Simulation summary

According to MS-PBEl, tetragonal BaMgAl3 (space group I-4m2, tetragonal) (-1% uniaxial deformation along [100]) has a volume of 25.2 Å³/atom.

According to hybrid DFT (HSE06), tetragonal Mg2SnGeN4 (space group I-4, tetragonal) has a lowest optical phonon at the zone centre (negative if imaginary) of 209.6 cm⁻¹.

According to PBEsol+DMFT, rhombohedral LuCoH6 (space group R-3m, rhombohedral) (under biaxial strain of +2.25% in the (0001) plane) has a largest lasting moment of a d shell in the paramagnet of 0.000 μB and a largest instantaneous moment of a d shell of 1.234 μB.

According to DFT (PBEsol), orthorhombic K2ZnO2 (space group Ibam, orthorhombic) has a lowest optical phonon at the zone centre (negative if imaginary) of 51.44 cm⁻¹, a mean electronic relative permittivity of 3.357 and a long-wavelength refractive index (mean over directions) of 1.832.

At the SevenNet-0 (machine-learned potential) level, rhombohedral HgCd4Se2Te3 (space group R3m, rhombohedral) (cell parameters taken from HgZn4Se2Te3) (remark: without LO-TO splitting) shows a top optical phonon of 216 cm-1.

At the DFT (PBEsol) level, EuAg5 (space group F-43m) shows a volume of 19.5 Å³/atom. Experimentally, EuAg5 (P6/mmm) has a volume of 21.17 Å³/atom (diffraction).

At the DFT (PBEsol) level, tetragonal MgCu2HfTe4 (space group I-42m, tetragonal) (under biaxial strain of -3% in the (001) plane) shows a volume of 28.4 Å³/atom.

According to hybrid DFT (HSE06), cubic MgY3O (space group Pm-3m, cubic) has a bulk modulus of 74 GPa.

According to rev-vdW-DF2, orthorhombic Nb4C3N (space group Fmm2, orthorhombic) (remark: doubtful: it includes the strain energy of another functional's geometry) has an energy of formation of -0.51 eV/atom.

At the DFT (r2SCAN) level, tetragonal Ba2Y2LiAg3 (space group I4mm, tetragonal) shows a density of states within about 0.4 eV of the Fermi level of 0.839 states/eV per atom, a highest zone-centre vibration of the computed cell of 295.0 cm⁻¹ and an energy of mixing from BaYAg2 and BaYLi2 in the P4/mmm structure of -10.10 meV/atom.

According to hybrid DFT (HSE06), monoclinic Zn4VPN6 (space group Cm, monoclinic) has a lowest optical phonon at the zone centre (negative if imaginary) of 124.3 cm⁻¹.

According to PET-OMat-S (machine-learned potential), orthorhombic AlB2PAs2 (space group Imm2, orthorhombic) (+2.4% uniaxial deformation along [010]) has a volume of 16.3 Å³/atom.